1. 1T-SnSe2 in No. 164, +1.5% biaxial strain in the (10-10) plane: HSE06+D3 theoretical lowest direct bandgap 1.907 eV, directionally averaged hole effective mass (harmonic mean) 0.432 m₀, strain energy 2.899 meV atom⁻¹, mean biaxial stress (tension positive) 0.841 GPa; vs expt.: unstrained SnSe2 (CdI2 type, P-3m1): smallest direct gap 1.62 eV (single crystal, 300 K, forbidden direct transitions, optical absorption edge)
2. Bi2TeSeS in No. 12: PBEsol0 theoretical lowest direct bandgap 1.041 eV
3. SiO2 in No. 9, +1.5% biaxial strain in the (001) plane: r2SCAN0 theoretical lowest direct bandgap 8.412 eV; vs expt.: unstrained SiO2 (P42/mnm): optical gap 8.75 eV (single crystal, 290 K, optical absorption threshold)
4. C14H14N4O4 in P-1: r2SCAN+rVV10 theoretical lowest direct bandgap 1.944 eV
5. S in No. 58, +0.8% biaxial strain in the (010) plane: GW (G0W0@r2SCAN) theoretical lowest direct bandgap 3.878 eV
6. PbSnO3 in No. 140, +1.5% biaxial strain in the (001) plane: WC theoretical lowest direct bandgap 1.821 eV; vs expt.: unstrained PbSnO3 (Fd-3m): band gap 2.8 eV (powder, UV-vis diffuse reflectance)
7. Zr3TiSe8 in Cmmm, +3% uniaxial strain along [010]: SCAN theoretical lowest direct bandgap 0.247 eV
8. Li4HF3 in Pm-3m, -1.5% uniaxial strain along [111]: TPSSh theoretical lowest direct bandgap 8.403 eV
9. Li2HfZr3N6 in No. 8, at 2 GPa: HSE theoretical lowest direct bandgap 2.886 eV
10. Mg3TeSe2 in No. 71, +2% biaxial strain in the (010) plane, other dimensions held: OFR2 theoretical lowest direct bandgap 1.079 eV
11. K4F3Br in Pmmm: r²SCAN theoretical lowest direct bandgap 5.174 eV
12. MgIn2Se4 in I-4: HSE03 theoretical lowest direct bandgap 2.163 eV
13. Sr2PbSb2 in Cmc21: HSE theoretical lowest direct bandgap 0.937 eV
14. antifluorite Ca2Ge: LDA+SOC theoretical lowest direct bandgap 0.516 eV
15. ordered ZnSe0.2Te0.8 in No. 119: LDA theoretical lowest direct bandgap 0.915 eV
16. HfPt2S3Se3 in P3m1: r²SCAN theoretical lowest direct bandgap 1.084 eV